With DFT-HSE06, we obtain for ScTiZn4Al2 (P4/mmm) a magnetic moment per atom of 0.13 μ_B/atom. With DFT (LDA), we obtain for PbLaZnNbO6 (R3) (remark: doubtful: it includes the strain energy of another functional's geometry) a ΔHf of -2.65 eV per atom. Calculations on Rh2PdSi2 (P4/mbm) with HISS yield a density of states within about 0.2 eV of the Fermi energy of 0.271 states/eV per atom. With rVV10, we obtain for rock-salt ZrN (Fm-3m) a calculated energy band gap of 0.00 eV. Experiment gives it a band gap of 0 eV (NaCl type, a metal, no gap). Calculations on InN (F-43m) with SCAN0 yield an atomic volume of 15.2 A^3/atom. When InN (P63mc) is measured, the volume is 15.39 Å³/atom (diffraction). With DFT-HSE06, we obtain for ScRh2NiB (P4/mmm) an atomic volume of 12.9 A^3/atom. With DFT-HSE06, we obtain for TiGeSi (C2/c) a density of states within about 0.2 eV of the Fermi energy of 0.286 states/eV per atom. Calculations on Ba2Nb2O7 (C2/m) (P = 12 GPa) with SevenNet-l3i5 (machine-learned potential) (remark: without LO-TO splitting) yield a highest optical phonon frequency at Γ of 832 cm⁻¹.